DFT results

At the SevenNet-l3i5+D3(BJ) (machine-learned potential) level, cadmium manganese selenide (CdMnSe2) in P3m1 shows a volume of 27 Å³ per atom. According to r²SCAN, hafnium tin oxide (HfSnO4) in I41/a has a volume of 11 Å³ per atom. At the PBE level, ZrMoN2 in P-3m1 shows a volume of 11 Å³ per atom. According to PBE, alpha-quartz germanium dioxide has a volume of 14 Å³ per atom. Measurements on it find a volume of 13.54 Å³/atom (298 K, diffraction). At the PBEsol level, rock-salt indium phosphide shows a volume of 20 Å³ per atom. In experiments on InP (F-43m), the volume is 25.03 Å³/atom (diffraction). At the r²SCAN level, SnSi7 in P-43m shows a volume of 22 Å³ per atom. According to MACE-MPA-0 (machine-learned potential), Ti3V3GeSi2 in P-62m has a volume of 15 Å³ per atom. According to PET-OMAD-S+D3(BJ) (machine-learned potential), In5P2As2Sb in Imm2 (+3% biaxial strain in the (001) plane) has a volume of 28 Å³ per atom. At the MACE-MPA-0 (machine-learned potential) level, In3AsSb2 in I-4m2 (+0.75% biaxial strain in the (100) plane) shows a volume of 34 Å³ per atom. According to PBE, delta-molybdenum mononitride in P63mc has a volume of 10 Å³ per atom. In experiments on it, the volume is 10.01 Å³/atom (diffraction). At the MACE-MPA-0 (machine-learned potential) level, FeCoPt2 in R3m shows a volume of 14 Å³ per atom. At the PBEsol level, InGa2AlSb4 in Pmm2 (-0.8% biaxial strain in the (001) plane) shows a volume of 30 Å³ per atom. According to GFN1-xTB (tight binding), ScGaAl2P4 in P4/mmm (+1% biaxial strain in the (001) plane) has a volume of 17 Å³ per atom. According to PBEsol, strontium titanate (SrTiO3) in Amm2 (+0.8% uniaxial strain along [100]) has a volume of 12 Å³ per atom. Experiment gives unstrained SrTiO3 (Pm-3m) a volume of 11.91 Å³/atom (diffraction). At the PBEsol level, Ga7AlP3As5 in Pm (+2% biaxial strain in the (001) plane) shows a volume of 22 Å³ per atom. At the PBE level, ordered Sn0.375Si0.125Ge0.5 in P3m1 (+1% biaxial strain in the (0001) plane) shows a volume of 28 Å³ per atom.